Ba3LaSi8 (space group Cmmm) by GGA-PBEsol => volume 23.5 Å³/atom
MnPtS2 (space group P-3m1) by SevenNet-l3i5 (machine-learned potential) (remark: not the ground state) => volume 17.5 Å³/atom
GaYN2 (space group P3m1), (0001) biaxial strain, ε = -1.2% by PET-OMat-S (machine-learned potential) => volume 15.0 Å³/atom
HgCsSb (space group P63/mmc) by DFT-LDA => volume 37.9 Å³/atom
Sc2GeSiO7 (space group Cm), +1.5% biaxial strain in the (001) plane by GGA-PBEsol => volume 12.1 Å³/atom
GaAl2Sb3 (space group I-4m2), -0.5% uniaxial strain along [001] by GGA-PBEsol => volume 29.0 Å³/atom
alpha-CdSO4 (space group Pmn21), -4.5% [001] uniaxial strain by GGA-PBE => volume 12.7 Å³/atom; vs experimental value: unstrained CdSO4 (Pmn21): volume = 12.12 Å³/atom (diffraction)
ordered Cd0.5Zn0.5O (space group P3m1), -1.5% [0001] uniaxial strain by GGA-PBEsol => volume 13.9 Å³/atom
VZrTe8 (space group P422), -1% [110] uniaxial strain by GGA-PBEsol => volume 28.3 Å³/atom
tetragonal BaO2 (space group I4/mmm) by GGA-PBEsol => volume 16.3 Å³/atom; vs experimental value: volume = 16.33 Å³/atom (diffraction)
SnHfSi2O8 (space group I-4m2), (001) biaxial strain, ε = -0.5% by MACE-MPA-0 (machine-learned potential) => volume 10.9 Å³/atom
TiC (space group P63/mmc), (10-10) biaxial strain, ε = -2% by GGA-PBEsol => volume 11.6 Å³/atom; vs experimental value: unstrained TiC (Fm-3m): volume = 10.13 Å³/atom (diffraction)
Sc3Y2N5 (space group I4/mmm) by GGA-PBE => volume 12.9 Å³/atom
YAlO3 (space group R32), -1% biaxial strain in the (0001) plane by GGA-PBEsol => volume 11.2 Å³/atom; vs experimental value: unstrained YAlO3 (P63/mmc): volume = 12.34 Å³/atom (diffraction)
wurtzite CdO by PW91 => volume 17.0 Å³/atom; vs experimental value: CdO (Fm-3m): volume = 12.95 Å³/atom (diffraction)
GaIn3Sb2As2 (space group P-4m2) by PET-OMAD-S (machine-learned potential) => volume 29.8 Å³/atom